First-principles data

Hf2O6Ti [No. 162]; DFT-r2SCAN (remark: doubtful: two programs disagree under PBEsol); static dielectric constant 218
seleninyl difluoride (SeOF2) [No. 11]; PBEsol+D3 (remark: doubtful: it relaxed to a cell whose proportions differ from the given one's by over 8%); lowest Γ-point phonon frequency excluding acoustic modes (imaginary reported as negative) 88.49 cm-1
Se3Ti2 [No. 167], (0001)-plane biaxial strain: -0.5%; MACE-MPA-0 (machine-learned potential); strain-induced change in total energy 0.359 meV atom⁻¹; average in-plane stress (tensile positive) -0.554 GPa
CoTa2 [No. 140]; DFT-r2SCAN; lattice parameter a 6.080 Å; lattice constant c 4.965 Å; ρ 15.23 g/cm^3; mean nearest-neighbour distance 2.559 Å; min. Co–1NN distance 2.483 Å; longest Co bond length in the first coordination shell 2.596 Å; vs lab value: a = 6.116, c = 4.969 Å (diffraction)
orthorhombic copper germanium selenide, (001)-plane biaxial strain: -0.5%; DFT-PBEsol (remark: without LO-TO splitting); ω_max(Γ) 265 cm-1
Mo2SSe7W2 [No. 1]; HSE06+D3(BJ); maximum zone-centre phonon frequency ω_max of the modelled cell 412.8 cm-1; ΔH_mix relative to WMoSe4 (Cm) and WMoS4 (Cm) 0.144 meV atom⁻¹
BaO5Sr4 [No. 139]; DFT-r2SCAN; ρ 5.215 g/cm^3; mean nearest-neighbour distance 2.551 Å; lattice parameter a 3.713 Å; lattice constant c 26.23 Å; mean distance d_avg of the 6 nearest atoms from the O site 2.625 Å
zinc-blende beryllium telluride, under +3.38% shear between [110] and [001]; r²SCAN0; computed Eg (direct) 5.002 eV; vs lab value: unstrained BeTe (zinc blende, F-43m): smallest direct gap = 4.1 eV (300 K, optical reflection)